Bi4Se7Sn in P-3m1 / r²SCAN+rVV10 / ΔH_f -0.44 eV per atom
BiCsF6Zn in P312, (10-10) biaxial strain, ε = -1.5% / r²SCANh / computed E_g 5.76 eV
Bi3Ge2Mg2P in C2, +6.75% [001]/[010] shear strain / r2SCAN / mean nearest-neighbor separation 2.546 Å / min. Ge–1NN distance 2.356 Å / distance from Ge to its farthest first-shell neighbor 2.373 Å
ZnSnTe2 in R-3m / PET-OMAD-S (machine-learned potential) / V/N 26.4 Å3/atom
chalcopyrite CuInSe2 in I-42d / PBE0 / computed E_g 1.47 eV [expt.: band gap 1.01 eV (tetragonal, direct)]
AlIr3Ta in Cmcm / PBEsol (remark: without LO-TO splitting) / highest phonon wavenumber at q = 0 (without LO–TO splitting) 341 cm-1
diamond-cubic germanium / PBEsol / ν_H 0.213 / Vickers hardness (empirical model) 7.246 GPa / longitudinal sound velocity v_l (polycrystalline) 4.988 km/s / isotropic aggregate V_S 3.013 km/s / Debye temperature (elastic) 349.6 K [expt.: Poisson's ratio 0.278 (close to -s12/s11, cube-axis value), microindentation hardness 7.644 GPa, longitudinal speed of sound 5.41 km/s, transverse speed of sound 3.1 km/s (293 K), Debye temperature 378 K (diamond)]
Sc4ZrCu in P4/mmm / vdW-DF2 / V/N 22.7 Å3/atom
CdIr2SiSr2 in P4mm / OFR2 / V/N 23.9 Å3/atom
As2Ba4BrH in R-3m / r²SCAN+D4 / total (electronic + ionic) dielectric constant 15.0
AuCl3Na4 in Pm-3m / r2SCAN / electron effective mass 0.49 m_e
CsBaBr3 in Pnma / HSE06 (remark: without LO-TO splitting) / highest phonon wavenumber at q = 0 (without LO–TO splitting) 143 cm-1
CdHg4Se3Te2 in Imm2, (001) biaxial strain, ε = -0.8% / PET-OMat-S (machine-learned potential) / V/N 32.9 Å3/atom
Ca2CdSi in Fm-3m / HSE06 / elastic tensor component C44 33.15 GPa / ν_H 0.214 / longitudinal sound velocity v_l (polycrystalline) 4.641 km/s / isotropic aggregate V_S 2.798 km/s / Debye temperature (elastic) 313.4 K
ordered W0.5Mo0.5Te2 in P-6m2 / r²SCAN+rVV10 / computed E_g 0.98 eV
ZrGe in Cmcm / WC (remark: doubtful) / average Fermi velocity 4.091 10⁵ m/s
SSeTe2Zn4 in R3m / PET-OMat-S (machine-learned potential) / V/N 25.7 Å3/atom
Cd3MgSeTe3 in P3m1 / LAK / electron effective mass 0.14 m_e
Ba2TiMnO6 in Fm-3m, on the lattice of Ba2ZrMnO6 / PBEsol+DMFT / largest paramagnetic-state d-shell local moment at long times 3.033 μ_B / largest instantaneous d-shell magnetic moment 3.234 μ_B
AlAsIn3P3 in R3m / PBEsol / lowest zone-center optical phonon frequency (negative if imaginary) 58.55 cm-1
Ca4Se5Zn in R-3m / r2SCAN / V/N 24.6 Å3/atom
AlCuHg2Se4 in I-42m / PBEsol / elastic tensor component C44 27.56 GPa / highest zone-center phonon frequency of the computed cell 330.4 cm-1 / ν_H 0.353 / longitudinal sound velocity v_l (polycrystalline) 3.585 km/s / isotropic aggregate V_S 1.707 km/s / Debye temperature (elastic) 196.1 K
ordered Sn0.125Ge0.875 in Pmm2 / HSE06 (remark: doubtful) / computed E_g^dir 0.216 eV [expt.: Sn0.125Ge0.875 (alloy, Fd-3m): band gap 0.44 eV (film, 295 K, micro-photoluminescence peak of the direct band-edge emission)]
ordered Si0.25Ge0.75O2 in C2/m / PET-OMat-S (machine-learned potential) / direction-averaged lattice contribution to the thermal conductivity at room temperature 25.46 W/mK / mean phonon thermal conductivity κ_ph at room temperature, excluding phonon-isotope scattering 26.44 W/mK